AlB4P3As2 in R3m, at 6 GPa
functional: revPBE0
theoretical band gap Eg: 1.40 eV

KSrSb in P6_3/mmc, no. 194
functional: HSE06
theoretical band gap Eg: 1.05 eV

A15 V3Ge in Pm-3n, no. 223, under uniaxial strain of +1.2% in the [110] direction
functional: HSE06
theoretical band gap Eg: 0.00 eV
lab value: unstrained V3Ge (Pm-3n): band gap = 0 eV (a metal, no gap)

HfZrMoCo in P4mm, no. 99
functional: MS-B86bl
theoretical band gap Eg: 0.00 eV

3C-AlN, [001], [110] shear strain component = +2.4%
functional: M08-SO
theoretical band gap Eg: 7.11 eV
lab value: unstrained AlN (zinc blende, F-43m): band gap = 5.34 eV (indirect)

GaAl3PSb3 in Pm
functional: r2SCAN
theoretical band gap Eg: 0.89 eV

Cu5S2SeTe2 in R3m, no. 160
functional: rMS-RPBEl
theoretical band gap Eg: 0.00 eV

CdAt2 in R-3m
functional: rVV10
theoretical band gap Eg: 0.93 eV

Hf2InS in R3m, no. 160, at the lattice parameters of Ti2InS
functional: SOGGA11
theoretical band gap Eg: 0.00 eV

Ca6HfO8 in Fm-3m, no. 225
functional: RS-DDH
theoretical band gap Eg: 6.98 eV

BaLa2Zn2 in Cmmm
functional: HSE12s
theoretical band gap Eg: 0.00 eV

ordered Cs0.25K0.75H in I4/mmm, no. 139, at a pressure of 1.5 GPa
functional: WC
theoretical band gap Eg: 2.30 eV

Mg2TeF2 in I4/mmm
functional: HSE06
theoretical band gap Eg: 0.00 eV

CdCo2P2 in I4/mmm, +0.75% biaxial strain in the (100) plane
functional: HSE06
theoretical band gap Eg: 0.00 eV

Y3NiLi2Al3 in P-62m, no. 189, at the lattice parameters of Y3NiZn2Al3
functional: HSEsol
theoretical band gap Eg: 0.00 eV

GaAl4As3Sb2 in R3m, no. 160
functional: r2SCAN
theoretical band gap Eg: 0.97 eV